First-principles data

Formula	Symmetry	Case	measured	Method	Remark	Mean atomic volume [Å3/atom]
wurtzite beryllium monoxide	-	+2% uniaxial strain along [11-20]	unstrained BeO (P63mc): volume = 6.90 Å³/atom (diffraction)	DFT-PBEsol	-	7.0
AgCuAl2	P2/m	-	-	EAM (force field)	doubtful: it relaxed to a cell whose proportions differ from the given one's by over 8%	15.6
Ni2V2N	P4/mmm	-	-	SevenNet-0 (machine-learned potential)	-	11.0
Ga5AlAs6	C222	+1% biaxial strain in the (001) plane	-	GFN1-xTB (tight binding)	-	23.9
MgCd2ZnSe4	P3m1	-	-	DFT-PBEsol	-	26.3
rock-salt indium mononitride	Fm-3m	-	InN (P63mc): volume = 15.39 Å³/atom (diffraction)	SCAN	-	12.5
LaInSeTe	R3m	-	-	DFT-PBEsol	-	32.7
theta-tantalum(III) nitride	-	at 3 GPa	TaN (P-6m2) at ambient pressure: volume = 10.78 Å³/atom (diffraction)	DFT-PBEsol	-	10.6
Ge4TiSnO8	P2/m	-	-	DFT-PBE	-	15.0
corundum-type Mg4Ta2O9	-	-	volume = 10.82 Å³/atom (diffraction)	DFT-PBEsol	-	10.8
AlP2N3	C2/m	-0.5% biaxial strain in the (001) plane	-	rev-vdW-DF2	-	12.1
KTiS2	R-3m	+1.5% biaxial strain in the (11-20) plane	-	MACE-MPA-0 (machine-learned potential)	-	21.4
TiPtSi	F-43m	-1.6% biaxial strain in the (001) plane	-	PW91	-	16.9
DyY	P-6m2	-	-	PET-OMat-S (machine-learned potential)	-	32.4
calcium subnitride	R-3m	at 4.5 GPa	Ca2N (R-3m) at ambient pressure: volume = 24.02 Å³/atom (298 K, diffraction)	MS2	-	21.8
GeSiO4	P21	at 6 GPa	-	rigid-ion Morse (force field)	-	12.2
Sb2Se2Te	R3m	-1% biaxial strain in the (0001) plane	unstrained Sb2Se2Te (R3m): volume = 28.79 Å³/atom (diffraction)	PBE+D3(BJ)	-	27.6
AuCoSn2	P3m1	+0.5% biaxial strain in the (0001) plane	-	PET-MAD-S 1.6 (machine-learned potential)	-	19.6
Co4GeSi3	P21	+2.4% uniaxial strain along [010]	-	DFT-PBEsol	-	11.7
CSi3	P3m1	-	-	BLYP	-	15.6
NbRu2IrO8	Cmm2	-	-	SevenNet-l3i5 (machine-learned potential)	-	11.2
TaNbCN	P3m1	-	-	DFT-PBEsol	-	13.3
GeTi2VO8	Cmm2	-	-	PET-OMat-S (machine-learned potential)	-	10.4
ZrNbP	Pnma	+1.2% biaxial strain in the (001) plane	unstrained ZrNbP (Pnma): volume = 17.08 Å³/atom (diffraction)	PET-MAD-S 1.6 (machine-learned potential)	-	17.4